compound; symmetry; system; method; remark; calculated energy gap [eV]; lab value
(010)-oriented CaO2 surface; #33; film 7.2 angstroms in thickness; TM; doubtful: the run may have ended in a false, metastable or unconverged electronic or spin state; 1.5; -
(110)-oriented Nb2W6Mo3 surface; #12; film 8.8 angstroms in thickness; LDA; -; 0.0; -
InAl2P2Sb; I-4m2; (100) surface, 6.2 Å film; HSE06; -; 0.5; -
HAlSeO5; #15; -; HSE06; -; 5.4; -
LaIrAl; #62; -; optB88-vdW; -; 0.0; -
Cu3SbTe4; #42; -; HSE06; -; 0.0; -
LiMgN; #216; -; TASK; -; 3.7; LiMgN (alloy, Fm-3m): band gap = 3.3 eV
(100)-oriented CaAuInGa surface; #12; film 15.6 angstroms in thickness; HISS; -; 0.0; -
Sc3Pt2In; P4/mmm; (101) surface, 12.6 Å film; r2SCAN+SOC; -; 0.0; -
(001)-oriented IrAg2Zn8 surface; #71; film 5.7 angstroms in thickness; HSE06; -; 0.0; -
(010)-oriented ScZr7 surface; #71; film 9.8 angstroms in thickness; r2SCAN+SOC; -; 0.0; -
Ti2Co3NiSi3Ge; #1; -; HSE06; -; 0.0; -
HfPdAu2; Pmmn; (001) surface, 5.0 Å film; r2SCAN; -; 0.0; -
Ag8Al3; #12; -; LDA (VWN); -; 0.0; -
NbPd2; Immm; (010) surface, 11.7 Å film; BLYP; -; 0.0; -
(001)-oriented MnAu2Ag6 surface; #12; film 12.1 angstroms in thickness; PBEsol; -; 0.0; -